| formula | space group | case | theory | remark | result | expt. |
|---|---|---|---|---|---|---|
| HfSnO4 | Cmmm | +3% uniaxial strain along [100], other dimensions held | rev-vdW-DF2 | - | calculated electronic band gap 1.9 eV | - |
| Ti | Fm-3m | - | GGA-PBE | - | elastic constant C$_{44}$ 58.79 GPa | - |
| rhombohedral AlF$_{3}$ | - | +1% biaxial strain in the (0001) plane | HSE06@PBE | - | calculated minimum direct energy gap 10.09 eV | unstrained AlF3 (R-3c): band gap 11.0 eV (approximate value) |
| MoSSe | - | sheet | GGA-PBE | - | average in-plane Young's modulus Y$_{2D}$ 100.5 N/m | - |
| Sc$_{3}$YAl$_{2}$N$_{6}$ | Pmm2 | - | r²SCAN | - | mass density 4.527 g cm⁻³; average nearest-neighbor distance 2.143 Å; cell parameter a 3.110 Å; lattice constant b 4.556 Å; unit cell dimension c 9.364 Å; average Y-site bond length (6 nearest neighbors) 2.313 Å | - |
| La$_{2}$ScAlO$_{6}$ | Fm-3m | - | MACE-MPA-0 (machine-learned potential) | - | longitudinal wave velocity of the polycrystalline aggregate 7.011 km/s; polycrystalline shear wave velocity 3.860 km/s; Debye temperature Θ$_{D}$ from the average sound velocity 557.5 K | - |
| FeS | P63/mmc | - | PW91 | - | N(E) within ~0.2 eV of E$_{F}$ 1.038 states/eV per atom; average electron speed at the Fermi level 2.560 10⁵ m/s | - |
| Sr2ScBiO6 | P4/mmm | - | GGA-PBE | - | atomic volume 15 Å3/atom | - |
| CoZrP2 | P4/nmm | - | r²SCAN | - | elastic constant C$_{33}$ 285.0 GPa; elastic constant C$_{44}$ 77.33 GPa; Poisson's ratio (Voigt–Reuss–Hill average) 0.274; longitudinal wave velocity of the polycrystalline aggregate 6.846 km/s; polycrystalline shear wave velocity 3.820 km/s; Debye temperature Θ$_{D}$ from the average sound velocity 522.1 K | - |
| CuSe | P4/nmm | - | r²SCAN | - | N(E) within ~0.2 eV of E$_{F}$ 0.676 states/eV per atom; average electron speed at the Fermi level 4.518 10⁵ m/s | - |
| NbTi$_{3}$O$_{8}$ | Pmm2 | +2.4% biaxial strain in the (010) plane | PW91 | doubtful | N(E) within ~0.4 eV of E$_{F}$ 0.329 states/eV per atom | - |
| Hf$_{3}$Mo$_{2}$N$_{5}$ | Immm | - | SevenNet-l3i5 (machine-learned potential) | - | formation energy from the elements -1.2 eV/atom | - |
| Ba$_{2}$HfPbO$_{6}$ | P4/mmm | - | GGA-PBEsol | - | calculated minimum direct energy gap 0.932 eV | - |
| In$_{2}$GaAl$_{3}$N$_{6}$ | P3m1 | - | r²SCAN | - | average electron effective mass 0.20 m_e | - |
| LiTaO$_{3}$ | C2/c | - | MACE-MPA-0 (machine-learned potential) | - | formation energy from the elements -2.8 eV/atom | LiTaO3 (rhombohedral, R3c): formation enthalpy -1416 kJ/mol, or -2.935 eV/atom (powder, 298 K, oxide melt solution calorimetry with thermochemical cycle) |
| Ca$_{4}$Ag$_{2}$PbBi | R-3m | - | PET-OMAD-S (machine-learned potential) | - | elastic constant C$_{44}$ 19.90 GPa | - |